crystal  space group  case  theory  result  lab value
MgCu2GeSe4  I-4, no. 82  -  HSE06 hybrid DFT  theoretical minimum direct band gap 1.467 eV; optical transition energy (median) 5.751 eV  -
LiYBr4  P2/m, no. 10  -1% uniaxial strain along [010]  r2SCAN+D3(BJ)  theoretical minimum direct band gap 3.395 eV  -
KCuBi2O2Se2  P-4m2, no. 115  on the lattice of AgCuBi2O2Se2  HSE06 hybrid DFT  theoretical minimum direct band gap 2.166 eV; harmonic mean of the directional hole effective masses 0.598 m_e  -
ordered Mg0.2Zn0.8O  Immm, no. 71  -  HSE06 hybrid DFT  theoretical minimum direct band gap 3.089 eV  Mg0.2Zn0.8O (alloy, Fm-3m): smallest direct gap 4.73 eV (film, abstract says band gap)
W3Se4STe  Cm, no. 8  -  HSE06+D3(BJ)  theoretical minimum direct band gap 1.986 eV  -
B3 BeTe  -  +1.2% uniaxial strain along [110]  GGA-PBEsol  theoretical minimum direct band gap 3.512 eV  unstrained BeTe (F-43m): smallest direct gap 4.1 eV (298 K)
Sn3S4Se2  -  freestanding sheet, +0.75% biaxial strain in its plane  PBEsol+D3  theoretical minimum direct band gap 1.059 eV  -
K2Al3  I4/mmm, no. 139  on the lattice of K2In3  HISS+SOC  theoretical minimum direct band gap 0.731 eV  -